[HSE] Tl2SeCl4Br2 (I4/mmm): theoretical min. direct gap = 3.213 eV, harmonic average of the effective mass of holes over crystal directions = 2.051 m_0
[HSE] Sn3HfS3Se5 (P3m1), -2% biaxial strain in the (0001) plane: theoretical min. direct gap = 1.567 eV, 50th-percentile optical transition energy = 5.415 eV
[HSE06@PBE] WMoSSe₃ (P2₁/m): theoretical min. direct gap = 1.707 eV
[HISS] C₄H₅BrClN₃ (P-1), +4.5% biaxial strain in the (001) plane: theoretical min. direct gap = 4.175 eV, harmonic average of the effective mass of holes over crystal directions = 2.897 m_0
[HSE] In3Ga2As2Sb3 (Cm), on the lattice of In3Al2As2Sb3: theoretical min. direct gap = 0.172 eV
[HSE] Al₂PoTe₂ (Imm2): theoretical min. direct gap = 1.352 eV, isotropic shear modulus μ (Hill approximation) = 15.10 GPa, Young's modulus E in the Hill approximation = 37.29 GPa, Poisson's ratio ν_H in the Hill approximation = 0.235, longitudinal sound velocity v_l (polycrystalline) = 2.906 km/s, transverse wave speed c_T in a polycrystalline solid = 1.711 km/s
[M06] Ba₃GeO (Pnma), +3.6% shear strain between [001] and [100]: theoretical min. direct gap = 1.108 eV; vs expt.: Ba3GeO (Pnma): optical gap = 0.58 eV (at an unstated temperature, by diffuse reflectance, on a polycrystal)
[HSE] InB₃N₂As₂ (Pmm2): theoretical min. direct gap = 0.512 eV
[r²SCAN] BaCa₃Mg₄Bi₄H₄ (I4mm): theoretical min. direct gap = 0.519 eV
[B1WC] In₅Ga₃Te₄Se₄ (P3m1), at 6 GPa: theoretical min. direct gap = 0.847 eV
[HSE] Tl₃SeO₃F₃ (R3), on the lattice of Tl3TeO3F3: theoretical min. direct gap = 3.744 eV, 50th-percentile optical transition energy = 8.176 eV
[r2SCAN+D3(BJ)-ATM] AlSiGe2C3N (Pm): theoretical min. direct gap = 3.493 eV